| formula | symmetry | system | experimental value | method | remark | result |
|---|---|---|---|---|---|---|
| Pb4CdS5 | I4/m | (001) surface, 8.8 Å film | - | HSE06 | - | calculated min. direct gap 1.929 eV |
| InGa7 | I4/mmm | - | - | PBEsol | - | mean density of states in a window of roughly ±0.4 eV centred on E$_F$ 0.397 states/eV per atom; Hill shear modulus 10.71 GPa; E$_{VRH}$ 30.23 GPa; elastic tensor component C$_{11}$ 88.43 GPa; elastic tensor component C$_{12}$ 27.29 GPa; elastic tensor component C$_{13}$ 53.50 GPa |
| ThNAt | P4/nmm, no. 129 | - | - | r2SCAN+D3(BJ) | - | calculated largest energy gap near the Fermi level 2.938 eV; calculated E$_{LUMO}$ − E$_{HOMO}$ 2.938 eV |
| RuTlOCl$_4$ | - | Se substituting for Cl (Se$_{Cl}$) in a sheet, 1 of 16 replaced | - | HSE06 | doubtful: it includes the strain energy of another functional's geometry | substitution energy 0.73 eV |
| α-germanium monosulfide | - | ultrathin sheet, number of layers: 2 | GeS (orthorhombic (GeS-type, Pnma)): ionisation energy 5.7 eV (photoemission) | MS2 | - | E$_{vac}$ − E$_{VBM}$ 5.04 eV |
| In2SSeTe | - | Se_Te[0] in a sheet, relative to the pure elements, supercell of 35 atoms | - | TM | doubtful: it includes the strain energy of another functional's geometry | energy of formation -0.61 eV |
| Sr$_2$RuRhSi$_2$ | P$\bar{4}$m2, no. 115 | neutral Rh-on-Si antisite defect (Rh$_{Si}$), 24-atom simulation cell, with respect to the elemental phases | - | PET-MAD-S 1.6 (machine-learned potential) | - | energy of formation 2.49 eV |
| K$_2$FeRuO$_6$ | R3m, no. 160 | - | - | SCAN+rVV10 | doubtful: it includes the strain energy of another functional's geometry | enthalpy of mixing ΔH$_{mix}$ from the R$\bar{3}$m end members KRuO$_3$ and KFeO$_3$ -64.65 meV/atom |
| Ge2SSe | Pmc21 | - | Ge2SSe (alloy, Pnma): smallest direct gap 1.38 eV (polarised absorption and photoreflectance) | rev-vdW-DF2 | - | calculated min. direct gap 1.106 eV |
| MgCdS2 | Pmmn | (010) surface, 7.9 Å film | - | SCAN+rVV10 | - | E$_{vac}$ − E$_{VBM}$ 5.57 eV |
| Sc$_6$ReO$_{12}$ | R$\bar{3}$, no. 148 | (11$\bar{2}$0) slab, film thickness 9.2 Å | - | r2SCAN | - | E$_{surf}$ 1.31 J/m2 |
| orthorhombic perovskite lanthanum manganite | - | neutral vacancy on the La sublattice (V$_{La}$), 40-atom simulation cell | - | r2SCAN+rVV10 | - | cell spin magnetic moment 29 μB; largest on-site spin moment 3.273 μB |
| Sr$_2$IrCuO$_6$ | I4/m, no. 87 | (1 0 0) slab, film thickness 5.3 Å | - | PBEsol+SOC | not the ground state | net magnetic moment μ 0.00 μB/atom |
| Sc$_2$RhGa$_8$ | Cmmm, no. 65 | Y substituting for Sc (Y$_{Sc}$), 1 of 6 replaced | - | BEEF-vdW | doubtful: it includes the strain energy of another functional's geometry | substitution energy -0.19 eV |
| zinc indium selenide | - | Cu substituting for Zn (Cu$_{Zn}$) in a sheet, 1 of 4 replaced | - | PBEsol | doubtful | WF 6.28 eV |
| HfAu$_2$Al | P6$_3$/mmc, no. 194 | (10$\bar{1}$0) slab, film thickness 3.8 Å | - | r2SCAN | - | WF 4.10 eV |